First-principles data

Formula  Space group  System  experiment  Method  Remark  Theoretical minimum direct band gap [eV]
ZnLi2OSe  No. 123  [100] axis strained uniaxially by +2.4%  -  WC  doubtful: the gap is so narrow that the bands may be crossed or inverted  0.237
ordered In0.5Ga0.5N  No. 31  +2% strain along [010], no Poisson relaxation  In0.5Ga0.5N (alloy, wurtzite, P63mc): band gap 1.75 eV (film, 295 K, optical absorption)  HSE06@PBE  -  1.128
rocksalt sodium bromide  No. 225  P = 2 GPa  NaBr (Fm-3m) at ambient pressure: band gap 7.1 eV  HSE  -  5.546
AlB5N4P2  No. 8  -  -  PBE0@PBE  -  2.926
ordered Hg0.8Zn0.2Se0.2Te0.8  No. 160  -  -  PBEsol0  -  0.521
Sr2ZrHfO6  P4/mmm  -  -  HSE  -  5.080
corderoite (Hg3S2Cl2)  -  -  optical gap 3.2 eV  AM05  -  2.049
SnHfSr2O6  No. 225  P = 2 GPa  -  PBE0@PBE  -  6.356